DFT results

Task: estimate the PBE result for Al3BSb4 (#8).
Answer: Sb-site bond distance averaged over the first neighbor shell 2.563 Å

Task: estimate the PBE+D3(BJ) result for ZrSSe (#12) (in the SnSSe lattice) (remark: without LO-TO splitting).
Answer: top zone-centre optical mode 301 cm-1

Task: estimate the PET-MAD-S 1.6 (machine-learned potential) result for GeSi5 (#156) (P = 4 GPa).
Answer: V/N 20 Å^3/atom

Task: estimate the PBEsol0 result for CdHg2S3 (Cm).
Answer: calculated direct gap E_g,dir 1.462 eV

Task: estimate the optB88-vdW result for LiMgBi (P4/nmm).
Answer: electronic DOS in a window of about ±0.2 eV centered on the Fermi energy 0.220 states/eV per atom, Voigt–Reuss–Hill shear modulus 21.26 GPa, E_Hill 53.04 GPa, single-crystal elastic constant C11 63.67 GPa, single-crystal elastic constant C12 26.55 GPa and single-crystal elastic constant C13 20.22 GPa

Q: What does PBE give for Hf4Co7Ge6 (Im-3m) (+0.75% biaxial strain in the (110) plane) (remark: doubtful)?
A: The ⟨σ_∥⟩ (tension positive) is 2.622 GPa.

Q: What does PBE give for MnFe3Co2Ni2 (Fmmm) (+2% biaxial strain in the (001) plane)?
A: The ⟨σ_∥⟩ (tension positive) is 5.312 GPa.

Task: estimate the MACE-MPA-0 (machine-learned potential) result for HfWCN (#160).
Answer: V/N 11 Å^3/atom

Task: estimate the rev-vdW-DF2 result for VFe2Co (#123) (remark: doubtful).
Answer: calculated band gap 0.0 eV

Task: estimate the r2SCAN result for WHfSi2O8 (#44).
Answer: ρ_calc 7.743 g/cm^3, mean nearest-neighbour distance 1.797 Å, cell parameter a 6.223 Å, unit cell dimension b 6.243 Å, unit cell dimension c 6.033 Å and average W-site bond length (6 nearest neighbors) 2.016 Å

Q: What does LDA give for Zn4SO7 (#216)?
A: The enthalpy of formation is -1.3 eV/atom.

Task: estimate the PBEsol result for CoFe (Cmm2).
Answer: V/N 11 Å^3/atom
When CoFe (Pm-3m) is measured, the volume is 11.66 Å³/atom (diffraction).

Task: estimate the PBE result for BePdF6 (R-3) (-3.6% biaxial strain in the (0001) plane, other dimensions held).
Answer: reciprocal of the direction-averaged inverse hole effective mass 3.394 m_e and ⟨σ_∥⟩ (tension positive) -5.061 GPa

Task: estimate the LDA result for ScSb3Se4Te2 (#160) (+1% equibiaxial strain in (0001)).
Answer: strain energy 1.554 meV atom⁻¹ and ⟨σ_∥⟩ (tension positive) 0.923 GPa

Task: estimate the LDA (VWN) result for KAuS (#63) (ε_[001] = -2.4%, uniaxial).
Answer: conduction-band effective mass 0.41 m_e

Q: What does PBE give for LaScSi2O7 (#5) (P = 12 GPa)?
A: The V/N is 12 Å^3/atom.

Task: estimate the PBE+D3(BJ) result for SbSI (antimony sulfoiodide) (#62).
Answer: conduction-band effective mass 0.33 m_e

Q: What does AM05 give for rock salt barium sulfide (#225) (ε_[110] = +1%, uniaxial) (remark: without LO-TO splitting)?
A: The top zone-centre optical mode is 153 cm-1.
Experiment gives unstrained BaS (Fm-3m) a highest zone-centre phonon of 150 cm⁻¹ (infrared reflection TO mode).

Task: estimate the PBEsol result for KLaZr2O6 (P4/mmm) (at 5 GPa) (remark: doubtful).
Answer: reciprocal of the direction-averaged inverse hole effective mass 1.601 m_e

Q: What does GW (G0W0 from PBE) give for ScInAl2N4 (#82)?
A: The calculated direct gap E_g,dir is 3.844 eV.

Q: What does r2SCAN give for Mg2SSe (#156)?
A: The enthalpy of formation is -1.6 eV/atom.

Q: What does MACE-MPA-0 (machine-learned potential) give for RuFeNiAl (F-43m)?
A: The isotropic aggregate V_P is 6.101 km s⁻¹, the transverse sound velocity v_t of the polycrystalline aggregate is 3.023 km s⁻¹ and the Debye temperature from elastic wave velocities is 431.6 K.

Task: estimate the rev-vdW-DF2 result for Ge2SbAuTe5 (#156).
Answer: V/N 28 Å^3/atom

Task: estimate the PBEsol result for tellurium-I (ε_[11-20] = +1.6%, uniaxial).
Answer: cell parameter a 4.301 Å, unit cell dimension c 5.924 Å, ρ_calc 6.633 g/cm^3, mean nearest-neighbour distance 2.899 Å, minimum first-shell coordination distance d_min of Te 2.899 Å and maximum first-shell bond length around tellurium 2.903 Å
In experiments on unstrained Te (P3221), a = 4.456, c = 5.928 Å (293 K, selected value from a critical compilation). In experiments on unstrained Te (hexagonal-rhombohedral, P3121), the density is 6.24 g/cm³ (293 K).